Calculated properties

## CsCl-type RuZr
rSCAN results
mean atomic volume: 17.3 Å³ per atom
lab value: volume = 17.21 Å³/atom (diffraction)